{"compound": "CrCo₃", "space_group": "#47", "method": "TM", "remark": "doubtful", "atomic volume [Å^3/atom]": 10.4}
{"compound": "KRhSe₂", "space_group": "#166", "system": "under uniaxial strain of +2% in the [0001] direction, other dimensions fixed", "method": "MVS", "average electron effective mass [m₀]": 0.37}
{"compound": "SrCu2PbSb2", "space_group": "P-3m1", "method": "PET-MAD-S 1.6 (machine-learned potential)", "polycrystalline shear modulus in the Voigt-Reuss-Hill approximation [GPa]": 30.88, "modulus of elasticity (Hill average) [GPa]": 77.15, "elastic stiffness constant C11 [GPa]": 110.0, "elastic stiffness constant C12 [GPa]": 43.08, "elastic stiffness constant C13 [GPa]": 26.88, "elastic stiffness constant C33 [GPa]": 67.05}
{"compound": "CoRuNiSi₆", "space_group": "#156", "method": "HSE12s", "calculated energy gap [eV]": 0.00}
{"compound": "RuNi2Al3", "space_group": "P4/mmm", "method": "DFT (PBEsol)", "electronic density of states near the Fermi level (within about 0.2 eV) [states/eV per atom]": 0.372}
{"compound": "In3As2Sb", "space_group": "Immm", "system": "+3% biaxial strain in the (001) plane, other dimensions held", "method": "DFT (PBEsol)", "electronic density of states near the Fermi level (within about 0.2 eV) [states/eV per atom]": 0.594, "energy relative to the unstrained structure [meV/atom]": 17.69, "mean in-plane normal stress in the tension-positive convention [GPa]": 3.598}
{"compound": "3R-GaSe", "method": "r2SCAN+D3(BJ)", "atomic volume [Å^3/atom]": 24.5, "expt.": "GaSe (P63/mmc): volume 24.13 Å³/atom (diffraction)"}
{"compound": "Ba₂Pd₄AuSb₃", "space_group": "#115", "method": "DFT (PBEsol)", "heat of formation [eV/atom]": -0.75}
{"compound": "CSe₂", "space_group": "#136", "system": "external pressure of 3 GPa", "method": "GLLB-SC", "average electron effective mass [m₀]": 0.69}
{"compound": "RhAl₂", "space_group": "#139", "method": "MACE-MPA-0 (machine-learned potential)", "atomic volume [Å^3/atom]": 14.2}
{"compound": "CaCuAs", "space_group": "I41md", "method": "rMS-RPBEl", "atomic volume [Å^3/atom]": 20.7}
{"compound": "CaAu₂Se₄", "space_group": "#88", "system": "external pressure of 1 GPa", "method": "DFT (r2SCAN)", "lattice parameter along the a axis [Å]": 7.295, "unit-cell parameter c [Å]": 12.54, "crystal density [g/cm3]": 7.462, "mean nearest-neighbour (NN) spacing [Å]": 2.554, "average distance from the Au site to its 4 nearest neighbors [Å]": 2.487}